Calculated properties

At the DFT-LDA level, LiTiRhSn in F-43m shows a bulk modulus of 152 GPa.

According to HSE12, rhombohedral sodium cyanide in R3m, #160 has a calculated band gap of 7.45 eV.

According to r2SCAN+rVV10, orthorhombic Cs4Ag2PBi in Amm2, #38 has a calculated smallest direct gap of 1.322 eV.

According to GFN1-xTB (tight binding), rhombohedral In7P4As3 in R3m, #160 (R3m site ordering, fraction of unlike pairs = 29%) has a lowest optical phonon at the zone centre (negative if imaginary) of 16.24 cm⁻¹.

At the SevenNet-l3i5 (machine-learned potential) level, cubic IrAu7 in Fm-3m, #225 shows a longitudinal speed of sound in a polycrystal of 3.229 km/s, a transverse speed of sound in a polycrystal of 1.032 km/s and an elastic Debye temperature of 134.4 K.

At the DFT (PBEsol) level, Sr2TeSeV4O16 in C2/m (at 6 GPa) shows a mean electron effective mass of 1.26 electron masses.

At the rVV10 level, monoclinic C28H10F8Te4 in P21/c, #14 (remark: doubtful) shows a hole mass (harmonic mean over directions) of 2.288 m_e.

At the DFT (PBEsol) level, cubic KBi2 in Fd-3m, #227 (remark: doubtful: the k-mesh, or the interpolation on it, may be too coarse) shows a density of states within about 0.2 eV of the Fermi level of 0.298 states/eV per atom.

At the MGGAC level, tetragonal europium oxybromide in P4/nmm, #129 (+1.6% [001] uniaxial strain) shows a net magnetic moment of 2.00 μB per atom.

At the EAM (force field) level, CoPt2Cu in P4/mmm shows a lowest optical phonon at the zone centre (negative if imaginary) of 79.36 cm⁻¹.

At the DFT (r2SCAN) level, orthorhombic Ti5Cr in Cmmm, #65 shows a formation energy of 0.08 eV per atom.

At the DFT (r2SCAN) level, Zr4Ti2NbBi in Amm2 shows a lattice constant a of 4.794 Å, a lattice constant b of 6.913 Å, a lattice constant c of 10.24 Å, a density of 7.459 g/cm³ and a mean distance to the nearest neighbour of 2.917 Å.

According to PET-OMat-S (machine-learned potential), rhombohedral Sn4GeS4Se in R3m, #160 has a formation energy of -0.38 eV per atom.

At the DFT (PBEsol) level, trigonal Ta2W3C2N3 in P3m1, #156 shows a density of states within about 0.2 eV of the Fermi level of 0.207 states/eV per atom.

At the MACE-MPA-0 (machine-learned potential) level, tetragonal ZnSn2O3 in P4mm, #99 (remark: doubtful: it includes the strain energy of another functional's geometry) shows a formation energy of -1.31 eV per atom.

At the DFT-LDA level, Ta4VPd in Amm2 (+3% uniaxial strain along [100]) shows a density of states within about 0.2 eV of the Fermi level of 0.972 states/eV per atom.

At the DFT-LDA level, AlB2-type VB2 in P6/mmm (-1.6% biaxial strain in the (0001) plane) shows a density of states within about 0.2 eV of the Fermi level of 0.389 states/eV per atom, a mean Fermi velocity of 5.118 10⁵ m/s, an energy relative to the unstrained cell of 9.754 meV/atom and a mean in-plane stress, positive in tension of -13.43 GPa.

At the DFT (r2SCAN) level, HfZrTiO6 in P3m1 shows a volume of 10.3 Å³ per atom.

According to SG4, trigonal Mg3Cd2HgSe6 in P3m1, #156 has a bulk modulus of 49 GPa.

At the MACE-MPA-0 (machine-learned potential) level, orthorhombic BaGa2B2O7 in Cmcm, #63 (biaxial ε_∥ = -4.5%, (001) plane) shows a volume of 12.3 Å³ per atom. Measurements on unstrained BaGa2B2O7 (Cmcm) find a volume of 12.36 Å³/atom (diffraction).

According to DFT (PBEsol), tetragonal Sc2Sb4O8BrCl in I4/mmm, #139 has a mean electron effective mass of 0.24 electron masses.

At the SevenNet-l3i5 (machine-learned potential) level, tetragonal cobalt distannide in I4/mcm, #140 (biaxial ε_∥ = +0.8%, (100) plane) shows a volume of 18.7 Å³ per atom. When unstrained CoSn2 (I4/mcm) is measured, the volume is 18.42 Å³/atom (diffraction).

At the DFT (r2SCAN) level, RuNi3Ge2Si2 in Amm2 (-1% uniaxial strain along [010]) shows a density of states within about 0.2 eV of the Fermi level of 0.196 states/eV per atom, an energy relative to the unstrained cell of 0.280 meV/atom and a uniaxial stress, positive in tension of -0.481 GPa.

At the MACE-MPA-0 (machine-learned potential) level, Cs2TiCl4IBr in I4mm shows an elastic constant C44 of 4.74 GPa, a Poisson's ratio (Hill average) of 0.213, a longitudinal speed of sound in a polycrystal of 1.881 km/s, a transverse speed of sound in a polycrystal of 1.137 km/s and an elastic Debye temperature of 112.4 K.

At the PET-MAD-S 1.6 (machine-learned potential) level, hexagonal NbAuAl in P63/mmc, #194 shows a shear modulus (Hill average) of 64.09 GPa, a Young's modulus (Hill average) of 169.1 GPa, an elastic constant C11 of 248.2 GPa, an elastic constant C12 of 134.1 GPa, an elastic constant C13 of 101.4 GPa and an elastic constant C33 of 238.6 GPa.

According to DFT (r2SCAN), orthorhombic Zr2ScNi3 in Immm, #71 has a formation energy of -0.43 eV per atom.

According to LAK, Zr4VN5 in R-3m has a density of states within about 0.2 eV of the Fermi level of 0.447 states/eV per atom.

At the LAK level, Ga2SeSTe in Cc shows a volume of 28.8 Å³ per atom.

At the hybrid DFT (HSE06) level, tetragonal Li2BaCrO4 in I-42m, #121 (parallel spins) shows a calculated band gap of 3.43 eV.

At the DFT (r2SCAN) level, orthorhombic Sn3Si in Imm2, #44 shows a longest distance from Sn to its first shell of neighbours of 2.856 Å.

According to DFT (r2SCAN), CuAgZnSiSe2Te2 in C2 has a volume of 25.4 Å³ per atom.

According to PBEsol+DMFT, orthorhombic MgTi2O4 in Cmcm, #63 (biaxial ε_∥ = +3%, (001) plane) has a largest lasting moment of a d shell in the paramagnet of 0.229 μB, a largest instantaneous moment of a d shell of 1.337 μB and a mass enhancement of the quasiparticles of 1.484.